When bixbyite-type Tm₂S₃ is calculated with r2SCAN0, the unit cell dimension a is 12.472 Å. Experiment gives it a = 12.449 Å (θ, Mn2O3 type).

We ran HSE06 hybrid DFT on SnF₄ (I4/mmm, No. 139) and found that its volume per atom is 14.0 Å^3/atom. When it is measured, the volume is 13.01 Å³/atom (diffraction).

We ran rVV10 on alpha-Zr (P63/mmc) and found that its polycrystalline shear modulus G is 35.5 GPa, its orientation-averaged Young's modulus is 94.8 GPa, its polycrystalline Poisson's ratio ν is 0.335, its c11 is 148 GPa, its c12 is 66.3 GPa and its c13 is 66.6 GPa. In the lab, it shows a shear modulus of 36.3 GPa (sound velocities), a Young's modulus of 96.5 GPa (297 K, crystal bar), a Poisson's ratio of 0.347 (polycrystal), a C11 of 143.5 GPa (hexagonal, single crystal, 298 K), a C12 of 73.04 GPa (hcp, single crystal, 298 K) and a C13 of 65.3 GPa (single crystal, ultrasonic).

We ran r2SCAN+rVV10 on ScPd (Pm-3m) and found that its ΔE_f is -0.90 eV atom⁻¹. Experiment gives it a formation enthalpy of -179 kJ/mol.

We ran DFT-LDA on orthorhombic YFeO₃ and found that its volume per atom is 9.8 Å^3/atom. Experiment gives it a volume of 11.19 Å³/atom (diffraction).

When Ba₄Ag₃Ge₂₀ (Pm3̄n, No. 223) is calculated with BLYP, the volume per atom is 26.6 Å^3/atom. In the lab, it shows a volume of 23.59 Å³/atom (diffraction).

When rock-salt KBr (Fm3̄m, No. 225) is calculated with BLYP, the longitudinal velocity of sound is 2.94 km/s, the shear sound velocity is 1.69 km/s and the characteristic Debye temperature Θ is 162 K. Measurements on it find a longitudinal speed of sound of 3.051 km/s (rock salt, single crystal, 300 K, Hill average of single-crystal constants, ultrasonic pulse), a transverse speed of sound of 1.695 km/s (isotropic speed) and a Debye temperature of 172 K (NaCl structure, 298 K, from elastic constants).

We ran HSEsol on PbVO3Cl (Pnma) and found that its volume per atom is 15.7 Å^3/atom.

When rock-salt NaCl (Fm-3m) is calculated with MS2, the bulk elastic modulus is 29 GPa. Measurements on NaCl (Fm-3m) find a bulk modulus of 25.2 GPa (halite).

We ran r2SCAN+D3 on Ba₃Gd₂P₄S₁₆ (Pbcn, No. 60) (remark: in its own antiferromagnetic order) and found that its net spin moment is 0.00 μ_B/atom.

We ran rev-vdW-DF2 on 3R-InSe and found that its ΔE_f is -0.49 eV atom⁻¹. As measured, it has a formation enthalpy of -118 kJ/mol (at 298 K).

When corundum-type Mg₄Ta₂O₉ is calculated with r2SCAN+D4 (remark: the highest of several in any direction), the ν_LO(Γ) is 813 cm⁻¹.

We ran PBE0 on D022 VNi₃ and found that its unit cell dimension a is 3.475 Å and its c-axis lattice parameter is 7.115 Å. As measured, it has a = 3.55 Å (TiAl3 type (DO22)).

We ran PBE0 on hexagonal close-packed Lu and found that its bulk elastic modulus is 49 GPa. As measured, it has a bulk modulus of 47.6 GPa (hcp, 300 K).

We ran DFT (PBE) on ZnCo₂O₄ (Fd3̄m, No. 227) (remark: the highest of several) and found that its ν_LO(Γ) is 627 cm⁻¹.

When BiNbO₄ (Pnna, No. 52) is calculated with r2SCAN, corrected for spin-orbit coupling, the computed lowest direct bandgap is 3.32 eV. Experiment gives BiNbO4 (P-1) a band gap of 3.36 eV (powder, diffuse reflectance).